La-Ru-Al compound La₂RuAl₈ (space group P4/mmm) by DFT (PBE) => cell volume per atom 20 Å³/atom
indium gallium arsenide InGaAs₂ (space group R-3m) by DFT (PBE) => cell volume per atom 22 Å³/atom
TiWCN (space group P-3m1) by SevenNet-l3i5 (machine-learned potential) => cell volume per atom 10 Å³/atom
zirconium niobium carbide Zr₃NbC₄ (space group R-3m), -1% (0001) biaxial strain by PET-OMat-S (machine-learned potential) => cell volume per atom 12 Å³/atom
In₂PAs (space group Pmm2), +3% (001) biaxial strain by GFN1-xTB (tight binding) => cell volume per atom 28 Å³/atom
GaInNAs (space group R3m) by rVV10 => cell volume per atom 19 Å³/atom
Hf-Zr-Pd-Al compound HfZrPd₂Al₂ (space group P-62m) by PET-OMat-S (machine-learned potential) => cell volume per atom 18 Å³/atom
Sn₂CGe (space group P-4m2), at 3 GPa by DFT-LDA => cell volume per atom 20 Å³/atom
Nd2NiO4 (space group I4/mmm), at 6 GPa by SevenNet-l3i5 (machine-learned potential) (remark: not the ground state) => cell volume per atom 13 Å³/atom; vs lab value: Nd2NiO4 (I4/mmm) at ambient pressure: volume = 12.96 Å³/atom (diffraction)
zirconium niobium carbide Zr₂NbC₃ (space group P-3m1) by DFT (PBE) => cell volume per atom 12 Å³/atom
TiMo2 (space group Fmmm), +2% uniaxial strain along [010] by EAM (force field) => cell volume per atom 16 Å³/atom
IrPt3Si4 (space group Pm), -1% uniaxial strain along [001] by PET-OMat-S (machine-learned potential) => cell volume per atom 15 Å³/atom